DFT results

When SrTiO3 (I4/mcm) is measured, the volume is 11.84 Å³/atom (diffraction). PET-MAD-S 1.6 (machine-learned potential) gives tetragonal SrTiO3 [I4/mcm] a volume of 11.9 Å3/atom. MACE-MPA-0+D3(BJ) (machine-learned potential) gives Br substituting for Te (site 1 of 2) in InGaSeTe [P1] (1 in 8) a substitutional energy of -0.78 eV. r2SCAN+rVV10 predicts that a neutral missing bismuth atom (site 2 of 3) in ScGeBi3Te7 [P3m1] (36-atom cell, from the pure elements) (remark: doubtful) has a defect formation energy of 2.23 eV. LDA gives the (10-10) surface of anti-CdI2-type Ti2O [P-3m1] (12.9 Å film) a density of states within about 0.2 eV of the Fermi energy of 0.995 states/eV per atom. Experiment gives GaAs (F-43m) a formation enthalpy of -71 kJ/mol (298 K). PET-OMat-S+D3(BJ) (machine-learned potential) gives wurtzite GaAs [P63mc] a formation energy per atom of -0.29 eV atom⁻¹. Measurements on Zr (α (hcp), P63/mmc) find a mean surface energy of 1.9 J/m². r2SCAN gives the (0001) surface of ω-Zr [P6/mmm] (5.2 Å film) a γ_surf of 2.26 J/m^2. PBE predicts that Si5C3 [P-43m] has a volume of 12.6 Å3/atom. PBEsol predicts that Nb2WVO8 [P2/m] has a density of states within about 0.4 eV of the Fermi energy of 0.483 states/eV per atom, a spin polarization near the Fermi level of 26.11 % and a maximum site-projected spin moment of 1.304 μ_B. PBE predicts that Hg substituting for In (site 2 of 5) in In5As3Sb2 [Cm] (10% Hg) has a lattice parameter along the a axis of 14.97 Å, a b-axis lattice constant of 4.444 Å, a unit-cell edge length c of 11.09 Å, an average distance from the dopant site to its 4 nearest neighbors of 2.702 Å and an atomic volume change ΔΩ/Ω_0 of -0.169 %. PBE+D3(BJ) predicts that NdLaBr4 [C2/m] has a magnetization M of 0.71 μB per atom. PBE predicts that Mg2Hg2SeTe3 [Pmm2] has a lattice parameter along the a axis of 4.596 Å, a b-axis lattice constant of 9.202 Å and a unit-cell edge length c of 6.387 Å. RPBE predicts that Li2NbBiO6 [R-3] (remark: doubtful: the result may have an error that comes from the set-up or the analysis) has a calculated largest energy gap near the Fermi level of 1.488 eV. PBEsol predicts that neutral hydrogen in an interstitial position in Ir (36-atom cell) has a density of states within about 0.4 eV of the Fermi energy of 0.926 states/eV per atom. PBE+D3(BJ) predicts that NbWS2Te2 [P-6m2] has a lattice parameter along the a axis of 3.383 Å and a unit-cell edge length c of 12.70 Å. PBE gives a neutral missing titanium atom in TiIrO4 [Cmmm] (24-atom cell) a density of states within about 0.4 eV of the Fermi energy of 0.567 states/eV per atom. LDA gives an isolated sheet of VSe2 [P-3m1] (1 layer) a density of states within about 0.2 eV of the Fermi energy of 0.867 states/eV per atom. When Ga2O3 (C2/m) is measured, the electron affinity is 4 eV. PBE gives the (0001) face of corundum-type Ga2O3 (9.0 Å film) an electron affinity of 4.12 eV. PBEsol gives Sc2AsPO8 [I-4m2] a hole eff. mass (directional harmonic avg.) of 2.999 m_e and a mixing enthalpy with respect to I41/amd ScPO4 and I41/amd ScAsO4 of 5.508 meV per atom. PBE predicts that ordered Ga0.5Sc0.5AlBN3 [Cm] (remark: doubtful: the cell and its end members may not have kept one structure) has a mixing enthalpy with respect to Cm GaAl3B2N6 and Cm GaSc3B2N6 of -26.61 meV per atom. PBE predicts that a neutral missing niobium atom in ordered Ba0.5Sr0.5NbO3 [Fm-3m] (30-atom cell) has an average outward movement of the atoms coordinating the defect site of 0.158 Å and a maximum host-atom displacement of 0.467 Å. PBE predicts that Sr4HfZrTi2O12 [I4/mmm] has a formation energy per atom of -3.18 eV atom⁻¹. PBEsol gives the (11-20) surface of CuPt-ordered GaAlAs2 [R3m] (18.0 Å film) an electron affinity of 4.31 eV. PBE gives the (11-20) surface of Sr2NF [R-3m] (7.6 Å film) a ⟨d_NN⟩ of 2.438 Å, a vertical distance between the film's topmost and bottommost nuclei of 5.579 Å and a shortest interatomic distance d_min of 2.401 Å. optB86b-vdW gives the (001) face of TaW2 [Fmmm] (20.4 Å film) (remark: doubtful: it includes the strain energy of another functional's geometry) a γ_surf of 3.58 J/m^2.